DFT results

[DFT-PBEsol] InGa2AlSb4 [P-42m, No. 111], under biaxial strain of +1% in the (001) plane: calculated E_g = 0.00 eV
[LDA (VWN)] Hf2PdAg [P4/mmm, No. 123], using the Lu2PdAg cell parameters: calculated E_g = 0.00 eV
[DFT-HSE06] LaCu [Cmcm]: calculated E_g = 0.00 eV
[DFT-HSE06] Ag3O2 [R-3m, No. 166]: calculated E_g = 0.00 eV
[DFT-HSE06] TaAl4 [R-3m, No. 166]: calculated E_g = 0.00 eV
[DFT-PBEsol] vanadium aluminum carbide MAX phase, under biaxial strain of -0.5% in the (10-10) plane: calculated E_g = 0.00 eV; vs measured: unstrained V2AlC (MAX phase, P63/mmc): band gap = 0 eV (a metal, no gap)
[DFT-PBEsol] ZrTiTa4Mo6 [C2/m, No. 12], pressurized to 2.5 GPa: calculated E_g = 0.00 eV
[DFT-PBEsol] In6PAs5 [P-4m2, No. 115]: calculated E_g = 0.00 eV
[evGW0@r2SCAN] tetradymite (Bi2Te2S) [R-3m, No. 166], sheared by +3.38% between the [1-100] and [0001] axes: calculated E_g = 0.73 eV; vs measured: unstrained Bi2Te2S (R-3m): band gap = 0.22 eV (polycrystal, from the Seebeck coefficient against temperature)
[DD-RSH-CAM] KNa2PO3S [Cm, No. 8], under biaxial strain of -0.5% in the (001) plane: calculated E_g = 7.50 eV
[r2SCAN+rVV10] Sc3N2 [C2/m, No. 12]: calculated E_g = 0.00 eV
[DFT-r2SCAN] Ti4AgZn [P4/mmm, No. 123]: calculated E_g = 0.00 eV
[DFT-HSE06] KLaSrF6 [P3, No. 143]: calculated E_g = 9.24 eV
[DFT (LDA)] rock-salt gallium nitride [Fm-3m, No. 225], under biaxial strain of +1.5% in the (110) plane (remark: doubtful: the gap is so narrow that the bands may be crossed or inverted): calculated E_g = 0.07 eV; vs measured: unstrained GaN (wurtzite, P63mc): band gap = 3.42 eV (300 K)
[DD-PBE0] MgZnS2 [R-3m]: calculated E_g = 3.35 eV
[DFT-HSE06] YAuSTe [R-3m, No. 166]: calculated E_g = 1.76 eV
[r2SCAN+rVV10] GaAlNAs [P3m1]: calculated E_g = 0.00 eV
[DD-r2SCANH] chalcopyrite silver aluminium sulfide [I-42d, No. 122]: calculated E_g = 3.75 eV; vs measured: band gap = 3.19 eV (single crystal, 300 K, thermoreflectance)
[DFT (LDA)] Sc2ZrTiAu8 [I4/mmm]: calculated E_g = 0.00 eV
[DFT-HSE06] Cr4Ir3Rh [I4/mmm, No. 139]: calculated E_g = 0.00 eV
[rev-vdW-DF2] Sc2SiGeSe6 [R3, No. 146]: calculated E_g = 1.13 eV
[HISS] ZrSe2 (zirconium diselenide) [R-3m, No. 166]: calculated E_g = 1.21 eV; vs measured: ZrSe2 (P-3m1): band gap = 1.2 eV
[DSH] Co4P4SeS3 [R3, No. 146]: calculated E_g = 2.20 eV
[GW (G₀W₀@r2SCAN)] Na2LaBiTeS3 [Pm, No. 6], [001] axis strained uniaxially by +1%: calculated E_g = 2.77 eV